Q: What does HSE06 give for NbIrPb (F-43m)?
A: The computed band gap is 1.41 eV.

Q: What does r²SCAN give for InAlPAs (P2221)?
A: The density is 4.257 g/cm³, the mean distance to the nearest neighbour is 2.455 Å, the lattice constant a is 5.778 Å, the lattice constant b is 5.790 Å, the lattice constant c is 5.775 Å and the mean distance from the As site to its 4 nearest neighbours is 2.533 Å.

Q: What does SevenNet-0 (machine-learned potential) give for Cr3Co6InGa2 (Immm)?
A: The energy of formation is -0.06 eV per atom.

Q: What does HSE06+D3(BJ) give for tantalum disulfide (TaS2) (R-3m) (-2.4% strain applied along the [1-100] axis) (remark: without LO-TO splitting)?
A: The top optical phonon is 407 cm⁻¹.
Experiment gives unstrained TaS2 (2H, P63/mmc) a highest zone-centre phonon of 400 cm⁻¹ (Raman spectroscopy).

Task: estimate the r²SCAN result for 27R-silicon carbide (+1% strain applied along the [0001] axis).
Answer: volume 10.4 Å³ per atom
Experimentally, unstrained SiC (27-layer polytype, R3m) has a volume of 10.34 Å³/atom (diffraction).

Q: What does r²SCAN give for KNa2POS3 (Cm) ((001) biaxial strain, ε = +4.5%)?
A: The volume is 22.1 Å³ per atom.

Task: estimate the HSE06 result for ordered Mg0.25Zn0.75Se (Pm) (remark: without LO-TO splitting).
Answer: top optical phonon 300 cm⁻¹

Q: What does r2SCAN-L give for fcc palladium?
A: The density of states within about 0.2 eV of the Fermi level is 2.308 states/eV per atom, the mean Fermi velocity is 2.740 10⁵ m/s, the Drude plasma energy (mean over directions) is 6.961 eV and the resistivity times mean free path, ρλ (mean over directions) is 4.551 10⁻¹⁶ Ω m².
Measurements on it find a plasma energy of 5.67 eV (from infrared Drude fit, optical).

Q: What does r2SCAN+D3(BJ) give for SrCuSi (P-6m2)?
A: The volume is 22.2 Å³ per atom.

Task: estimate the r²SCAN result for cubic perovskite CsYbCl3 (Pm-3m) (+1.6% strain applied along the [110] axis) (remark: doubtful).
Answer: static permittivity 10.1

Q: What does rev-vdW-DF2 give for Mo5S6Se4 (Cm)?
A: The computed smallest direct gap is 1.433 eV.

Task: estimate the r2SCAN+SOC result for Pd4S (P-421c).
Answer: energy of formation -0.23 eV per atom
In experiments on it, the formation enthalpy is -67 kJ/mol (298 K).